r2SCAN meta-GGA run on santarosaite (copper metaborate) finished: mean linear thermal expansion at 300 K in the full quasi-harmonic approximation by r2SCAN = 3.5 10⁻⁶/K, share of the positive part of the expansion at 300 K that modes with a negative Grüneisen parameter cancel, by r2SCAN = 4 %, thermoelastic relaxation strength at 300 K by r2SCAN = 2.41 parts per thousand
r2SCAN meta-GGA run on willemite (zinc silicate) finished: mean linear thermal expansion at 300 K in the full quasi-harmonic approximation by r2SCAN = 0.5 10⁻⁶/K, share of the positive part of the expansion at 300 K that modes with a negative Grüneisen parameter cancel, by r2SCAN = 83 %; vs measured: linear thermal expansion coefficient 0.8 10⁻⁶/K (willemite, 300 K, average over axes)
r2SCAN meta-GGA run on orthorhombic CaCuPt2O6 (space group Cmmm) finished: mean linear thermal expansion at 300 K in the full quasi-harmonic approximation by r2SCAN = 5.3 10⁻⁶/K, share of the positive part of the expansion at 300 K that modes with a negative Grüneisen parameter cancel, by r2SCAN = 0.00 %, ratio of the lattice thermal conductivity to the linear expansion at 300 K in r2SCAN = 7.42 MW/m
r2SCAN meta-GGA run on orthorhombic scandium aluminate (ScAlO3) (space group Pbcn) finished: mean linear thermal expansion at 300 K in the full quasi-harmonic approximation by r2SCAN = 3.8 10⁻⁶/K, share of the positive part of the expansion at 300 K that modes with a negative Grüneisen parameter cancel, by r2SCAN = 13 %; vs measured: ScAlO3 (Pnma): linear thermal expansion coefficient 9 10⁻⁶/K (283 to 1373 K, high-temperature X-ray powder diffraction)
r²SCAN+rVV10 run on hexagonal lithium phosphide finished: mean linear thermal expansion at 300 K in the full quasi-harmonic approximation by r2SCAN = 24.6 10⁻⁶/K, share of the positive part of the expansion at 300 K that modes with a negative Grüneisen parameter cancel, by r2SCAN = 0.00 %, product of Young's modulus and the square of r2SCAN's mean linear expansion at 300 K with dispersion forces = 44.1 J/(m³ K²)
r2SCAN meta-GGA run on tetragonal WSi2 (space group I4/mmm) finished: mean linear thermal expansion at 300 K in the full quasi-harmonic approximation by r2SCAN = 6.6 10⁻⁶/K, share of the positive part of the expansion at 300 K that modes with a negative Grüneisen parameter cancel, by r2SCAN = 0.00 %; vs measured: linear thermal expansion coefficient 8.46 10⁻⁶/K
r2SCAN meta-GGA run on orthorhombic CaB2C14 (space group Fmm2) finished: mean linear thermal expansion at 300 K in the full quasi-harmonic approximation by r2SCAN = 3.1 10⁻⁶/K, share of the positive part of the expansion at 300 K that modes with a negative Grüneisen parameter cancel, by r2SCAN = 30 %
r²SCAN+rVV10 run on trigonal MoTe3O9 (space group P31c) finished: mean linear thermal expansion at 300 K in the full quasi-harmonic approximation by r2SCAN = 12.8 10⁻⁶/K, share of the positive part of the expansion at 300 K that modes with a negative Grüneisen parameter cancel, by r2SCAN = 2 %, lowest thermal expansion in any direction at 300 K by r2SCAN = 10.1 10⁻⁶/K, highest thermal expansion in any direction at 300 K by r2SCAN = 15.2 10⁻⁶/K